Task: estimate the r2SCAN+rVV10 result for AuSe2 (P21/m, No. 11).
Answer: volume per atom 22.9 Å3/atom

Task: estimate the r2SCAN+rVV10 result for SiSe2 (Fdd2) (no spin).
Answer: volume per atom 27.6 Å3/atom
As measured, SiSe2 (Ibam) has a volume of 28.25 Å³/atom (diffraction).

Task: estimate the r2SCAN+rVV10 result for Ba3WN4 (Pbca).
Answer: volume per atom 21.2 Å3/atom

Q: What does r²SCAN give for terbium dodecaboride (Fm-3m, No. 225)?
A: The volume per atom is 8.1 Å3/atom.

Task: estimate the r2SCAN+rVV10 result for BaLa2F8 (C2/m, No. 12).
Answer: volume per atom 15.7 Å3/atom

Q: What does r2SCAN+rVV10 give for gallium sesquisulfide (P-3m1, No. 164)?
A: The volume per atom is 19.1 Å3/atom.
Experimentally, Ga2S3 (Cc) has a volume of 21.34 Å³/atom (294 K, diffraction).

Q: What does r²SCAN give for ScHf2Sb (I-4, No. 82)?
A: The volume per atom is 22.7 Å3/atom.

Q: What does r2SCANh give for SrPb7Zr4Ti4O24 (Fmm2)?
A: The volume per atom is 13.4 Å3/atom.